HSE12s predicts that Lu7YC3N (space group Cm) has a calculated E_g of 0.00 eV. DFT (LDA) predicts that Pd2CoFe (space group I4/mmm) has a calculated E_g of 0.00 eV. vdW-DF3-opt2 predicts that Nb2O3 (space group R-3) has a calculated E_g of 0.25 eV. DFT-PBEsol gives a (100)-oriented surface of MnCs2F2Cl4 (space group I4/mmm) (6.9 Å film) a calculated E_g of 1.58 eV. HSE12 predicts that ZnMg3Hg2SSe5 (space group Cm) has a calculated E_g of 2.14 eV. DFT (r2SCAN) predicts that a (110)-oriented surface of ZnCu2Zr (space group Fm-3m) (10.8 Å film) has a calculated E_g of 0.00 eV. DFT-PBEsol predicts that AuPt2Fe (space group P4/mmm) has a calculated E_g of 0.00 eV. HISS+SOC predicts that a (010)-oriented surface of RbC (space group Pnma) (11.7 Å film) has a calculated E_g of 3.65 eV. GW (G0W0 from r2SCAN) gives the (100) surface of LaSe2 (space group Immm) (4.3 Å film) a calculated E_g of 3.95 eV. As measured, LaSe2 (P21/c) has a band gap of 1.06 eV (film, optical transmission). r2SCAN+SOC predicts that a (110)-oriented surface of ZnSr2Ba (space group P4mm) (11.4 Å film) has a calculated E_g of 0.00 eV. DFT (LDA) gives a (110)-oriented surface of PbCa4Te5 (space group I4/mmm) (9.5 Å film) a calculated E_g of 1.21 eV. hybrid DFT (HSE06) predicts that NaHF2 (space group Pnnm) has a calculated E_g of 9.34 eV. DFT-PBEsol gives the (11-20) surface of Hf4ZnAlN2 (space group P-6m2) (8.0 Å film) a calculated E_g of 0.00 eV. hybrid DFT (HSE06) predicts that a (100)-oriented surface of Hg3BeS4 (space group I-42m) (5.6 Å film) has a calculated E_g of 2.02 eV. DFT (r2SCAN) gives Bi3SbSe6 (space group P2_1/m) a calculated E_g of 0.94 eV. DFT (LDA) predicts that a (11-20)-oriented surface of Al3AgNi2 (space group P3m1) (4.2 Å film) has a calculated E_g of 0.00 eV. hybrid DFT (HSE06) gives Sc5Y3C2N2S4 (space group Cm) a calculated E_g of 0.00 eV. DFT-PBEsol predicts that a (110)-oriented surface of NbPbF6 (space group Fm-3m) (9.4 Å film) (remark: doubtful: a missing or small moment may come from starting with too little spin, or none) has a calculated E_g of 0.00 eV. hybrid DFT (HSE06) predicts that a (100)-oriented surface of SrTeF6 (space group C2/m) (8.9 Å film) has a calculated E_g of 6.43 eV. hybrid DFT (HSE06) gives a (010)-oriented surface of Sn5In (space group Cmmm) (7.2 Å film) a calculated E_g of 0.00 eV. WC predicts that a (110)-oriented surface of AlCuCoTa (space group F-43m) (10.5 Å film) has a calculated E_g of 0.00 eV. PBEsol+DMFT gives Fe4PtNi (space group P2/m) a calculated E_g of 0.00 eV. r2SCAN+rVV10 gives HfBi2FeO6 (space group P2_1/c) a calculated E_g of 0.95 eV. TM gives MoV4Ta5 (space group Cm) a calculated E_g of 0.00 eV.